HSE06 predicts that ZnMgGeSiAs4 in I-4 (+1.2% uniaxial strain along [110]) has a calculated smallest direct gap of 1.664 eV, an energy relative to the unstrained cell of 0.907 meV/atom and a uniaxial stress, positive in tension of 1.083 GPa. Experiment gives FeSi (P213) a smallest direct gap of 0.08 eV (single crystal, 4.2 K, infrared reflectivity and THz spectroscopy). GW (G0W0@PBE) predicts that naquite (iron monosilicide) has a calculated smallest direct gap of 0.298 eV. HSE06 predicts that IrLi2AgH6 in P-3m1 (-0.5% biaxial strain in the (0001) plane) has a calculated smallest direct gap of 3.808 eV. HSE06 predicts that GaAl2As3 in P3m1 has a calculated smallest direct gap of 2.036 eV. When unstrained Al2S3 (α, P61) is measured, the band gap is 4.1 eV (300 K). Hartree-Fock predicts that Al2S3 (aluminium sulphide) in Cm (on the lattice of Ga2S3) has a calculated smallest direct gap of 9.158 eV. GW (G0W0@PBE) gives InAlS3 in R3c a calculated smallest direct gap of 2.700 eV. PBEsol predicts that Cs3AlF6 (caesium hexafluoroaluminate) in Fm-3m has a calculated smallest direct gap of 6.485 eV. evGW0@r2SCAN predicts that BiS2 (bismuth disulfide) in C2/m has a calculated smallest direct gap of 1.787 eV. sX-LDA gives Al2MgTe4 in Ama2 (on the lattice of MgGa2Te4) a calculated smallest direct gap of 1.301 eV. DD-r2SCANH gives C9H5F3MoO3 in P1 (at 4 GPa) a calculated smallest direct gap of 5.648 eV. HSE06+D3 predicts that C3H12AlN in R3m (+1.2% biaxial strain in the (11-20) plane) has a calculated smallest direct gap of 6.798 eV, a hole mass (harmonic mean over directions) of 3.487 m_e, an energy relative to the unstrained cell of -0.045 meV/atom and a mean in-plane stress, positive in tension of 0.113 GPa. GW (G0W0@r2SCAN) gives ZnHg2Cd2Se3S2 in Cm (+2% biaxial strain in the (100) plane, other dimensions held) a calculated smallest direct gap of 0.780 eV. rVV10 gives C26H10N4 in P-1 (at 4 GPa) (remark: doubtful: the cell isn't fully relaxed) a calculated smallest direct gap of 0.421 eV. HSEsol gives wolframite-type zinc tungsten oxide (+2% uniaxial strain along [001]) a calculated smallest direct gap of 4.384 eV. LDA predicts that ZnPbSSe in P63mc has a calculated smallest direct gap of 1.602 eV. Experimentally, unstrained SiO2 (P42/mnm) has an optical gap of 8.75 eV (single crystal, 290 K, optical absorption threshold). HSE06 gives SiO2 (silicon(IV) oxide) in P6322 (-2.4% uniaxial strain along [0001]) a calculated smallest direct gap of 7.302 eV, an energy relative to the unstrained cell of 6.923 meV/atom and a uniaxial stress, positive in tension of -5.508 GPa. When MoO3 (orthorhombic alpha-MoO3, Pnma) is measured, the smallest direct gap is 3.2 eV (nanostructure, diffuse reflectance spectroscopy). M06-SX predicts that MoO3 in P-421m has a calculated smallest direct gap of 2.754 eV and a median energy of the optical transitions of 6.407 eV. DD-r2SCANH predicts that GeH3Cl (monochlorogermane) in Cmc21 (at 3 GPa) has a calculated smallest direct gap of 7.404 eV. SCAN gives Pt3Ti3Ge2Si in Imm2 (-0.8% biaxial strain in the (001) plane) a calculated smallest direct gap of 1.267 eV. LDA predicts that SnF2O3S2 in P3121 (remark: doubtful: the gap is so narrow that the bands may be crossed or inverted) has a calculated smallest direct gap of 0.287 eV. HSE06 gives HfTiO4 (hafnium titanate) in P-421m (-1.6% biaxial strain in the (001) plane) a calculated smallest direct gap of 4.120 eV. HSE06 predicts that Y5AgSe8 in I-4 (+3.38% shear strain between [001] and [100]) has a calculated smallest direct gap of 2.574 eV and a median energy of the optical transitions of 5.247 eV. r2SCAN+D3(BJ) gives Pd2GeS6 in C2/m a calculated smallest direct gap of 0.956 eV. PBEsol predicts that ZnLiNaSe2 in P3m1 has a calculated smallest direct gap of 1.095 eV. LDA gives B7N3P3As in Imm2 a calculated smallest direct gap of 0.417 eV. When TaBiBa2O6 (R-3) is measured, the band gap is 3.2 eV (film, 40 nm, optical absorption). r2SCAN gives TaBiBa2O6 in C2/m a calculated smallest direct gap of 2.886 eV. HSE06+D3 predicts that C6F8O4 in P-1 has a calculated smallest direct gap of 4.566 eV. CAM-B3LYP predicts that Zn2HgCdSe4 in Pm has a calculated smallest direct gap of 3.796 eV. HSE06+D3(BJ) gives Sn2ZrHf2Se10 in P-3m1 a calculated smallest direct gap of 1.723 eV. Experimentally, unstrained ZnCu2SiTe4 (stannite, I-42m) has a band gap of 1.47 eV (300 K, direct). HSE06 gives stannite ZnCu2SiTe4 in I-42m (+1.6% biaxial strain in the (001) plane) a calculated smallest direct gap of 1.085 eV. rSCAN predicts that Cd6S2Se3Te in Pm has a calculated smallest direct gap of 0.763 eV. HSE06 predicts that WMoBa6O12 in R-3 (+2% biaxial strain in the (10-10) plane) has a calculated smallest direct gap of 3.984 eV, an energy relative to the unstrained cell of 5.823 meV/atom and a mean in-plane stress, positive in tension of 2.458 GPa.